PET-OMat-S (machine-learned potential) gives FeCo9 in P-6m2 an energy of formation of 0.02 eV/atom.

HSE gives K2TaNbO6 in P4/mmm (uniaxial [100] strain of +4.5%) a calculated smallest direct gap of 3.282 eV.

LDA gives ZrGe2SiO8 in Pmmm a volume of 9.8 Å³/atom.

GGA-PBEsol gives omega-zirconium a density of states within about 0.2 eV of the Fermi level of 0.973 states/eV per atom, a mean Fermi velocity of 3.403 10⁵ m/s, a shear modulus (Hill average) of 42.69 GPa, a Young's modulus (Hill average) of 112.3 GPa, an elastic constant C11 of 170.9 GPa and an elastic constant C12 of 80.29 GPa. In experiments on it, the shear modulus is 45.1 GPa (ultrasonic interferometry at 6.9-10.9 GPa) and the Young's modulus is 118.3 GPa (ultrasonic velocities).

PET-OMAD-S (machine-learned potential) predicts that CaPd2Ge2 in I4/mmm (+3% (001) biaxial strain) has a volume of 18.9 Å³/atom.

GGA-PBEsol gives BaCuAlH6 in F-43m a volume of 11.4 Å³/atom.

PW91 gives cubic Laves phase Be2Ta a density of states within about 0.2 eV of the Fermi level of 0.644 states/eV per atom.

GFN1-xTB (tight binding) gives GeSi5N8 in Pm (+1.5% biaxial strain in the (001) plane, other dimensions held) a hole mass (harmonic mean over directions) of 1.856 m_e, an energy relative to the unstrained cell of 6.754 meV/atom and a mean in-plane stress, positive in tension of 6.045 GPa.